First-principles data

## PtSnSe, thin (100)-oriented layer, thickness ≈ 9 Å, Ge substituted for the outermost Sn
r²SCAN results
calculated Eg^dir: 0.324 eV

## (100) AgCuAl₂Se₄ surface (I4̄2m), 11.2 Å slab
HSE06 results
calculated Eg^dir: 1.678 eV

## Cd2SnGeAs4 (I-42m), (100) surface, 14.7 Å film
r²SCAN results
remark: doubtful: the gap is so narrow that the bands may be crossed or inverted
calculated Eg^dir: 0.107 eV

## (112̄0) Cd₂SnS₂Se surface (P3m1), 4.0 Å slab
SOGGA results
calculated Eg^dir: 2.168 eV

## HfSnO4 (P2/c), (001) surface, 10.5 Å film
HSE06 results
calculated Eg^dir: 4.106 eV

## Sb₂AsS₂ (C2/m)
HISS+SOC results
calculated Eg^dir: 0.921 eV

## (010) Sr₂ScBiO₆ surface (P2₁/c), 8.7 Å slab
HSE06 results
calculated Eg^dir: 2.662 eV

## SiGe (P2₁/m)
MS-B86bl results
calculated Eg^dir: 0.801 eV

## In3GaP3Sb (Amm2), (010) surface, 16.7 Å film
HSE06 results
calculated Eg^dir: 0.765 eV

## (112̄0) InGaP₂ surface (P3m1), 6.0 Å slab
vdW-DF-cx results
calculated Eg^dir: 1.339 eV
observed: bulk Ga0.5In0.5P (alloy, F-43m): band gap = 1.9 eV (298 K, direct, random alloy (disordered Ga/In))

## SrZnO₂ (strontium zincate) (R3̄m), (112̄0) face, 5.7 Å slab
HSE06 results
calculated Eg^dir: 3.692 eV
observed: SrZnO2 (Pnma): band gap = 3.95 eV (nanostructure, optical absorption edge)

## (100) Ga₄AlSb₅ surface (I4̄), 14.5 Å slab
PBEsol results
calculated Eg^dir: 0.739 eV
observed: Al0.2Ga0.8Sb (alloy, F-43m): band gap = 0.94 eV (300 K, cast ingot, p-type 8.6e17 to 2.8e18 cm-3, optical)

## (100) MgCuZn₂Se₄ surface (I4̄2m), 11.2 Å slab
HSE06 results
calculated Eg^dir: 2.351 eV

## (010) SnGeSeTe surface (Cc), 4.2 Å slab
r²SCAN results
calculated Eg^dir: 1.020 eV

## AgInTe2 (P3m1), (11-20) surface, 9.1 Å film
PBEsol results
calculated Eg^dir: 0.885 eV
observed: bulk AgInTe2 (I-42d): smallest direct gap = 1.12 eV (300 K, absorption)

## (112̄0) CsAcTe₂ surface (R3̄m), 9.7 Å slab
HSE06 results
calculated Eg^dir: 2.612 eV

## Zn4O3S (I-42m)
r²SCAN results
calculated Eg^dir: 1.321 eV

## FrNa₂Bi, thin (010)-oriented layer, ≈8-Å-thick layer with the outermost Na substituted by K, indices in the ordered crystal's lattice basis
r²SCAN results
calculated Eg^dir: 0.220 eV

## HfSeHBr (R3m), two-dimensional (2D) nanosheet, 3-layer-thick film
HSE06+D3(BJ) results
calculated Eg^dir: 0.448 eV
hole effective mass (harmonic mean over directions): 0.505 m0

## LuBiO2 (R-3m), (11-20) surface, 5.1 Å film
HSE06 results
remark: doubtful
calculated Eg^dir: 0.958 eV

## SrTiO₃ (strontium titanium oxide) (R3̄), (112̄0) face, 5.4 Å slab
HISS results
calculated Eg^dir: 5.972 eV
observed: bulk SrTiO3 (perovskite, Pm-3m): smallest direct gap = 3.75 eV (ellipsometry)

## RhPoAt (C2/m), sheet, 1 layer
N12-SX results
calculated Eg^dir: 1.706 eV

## (010) Bi₃AsS₃ surface (P2₁/m), 6.2 Å slab
HISS results
calculated Eg^dir: 0.509 eV

## MgHgS2 (Pna21), (010) surface, 4.1 Å film
r²SCAN results
calculated Eg^dir: 2.741 eV